1. Rb2KCu3Cl6 (rubidium potassium copper chloride) (C2/m): hybrid DFT (HSE06) (remark: doubtful: it includes the strain energy of another functional's geometry) formation energy referenced to the R-3m phases of KCuCl2 and RbCuCl2 0.547 meV per atom
2. W2SiP (P4mm): DFT (PBEsol) elastic-constant Debye temperature T_D 508.2 K
3. Tl2SnMg2Te4 (thallium tin magnesium telluride) (C2/m): DFT (PBEsol) average volume per atom 31.9 Å³/atom
4. Cd3SbBr3 (Pm): MACE-MPA-0 (machine-learned potential) formation energy from the elements -0.66 eV atom⁻¹
5. Rb2TeBr4I2 (C2/m), lattice parameters set to K2TeBr4I2 values: DFT (PBEsol) ε_s 8.9
6. LiGaS2 (I-42d): rSCAN average volume per atom 19.9 Å³/atom; vs expt.: LiGaS2 (Pna21): volume 20.01 Å³/atom (diffraction)
7. MgHg2SSe2 (Cmc2_1): HISS electron effective mass m* 0.14 mₑ
8. ZrNiGeSi (Pmn2_1): DFT (r2SCAN) λ_ep 0.310, electron mean free path (EMFP) at 300 K 6.644 nm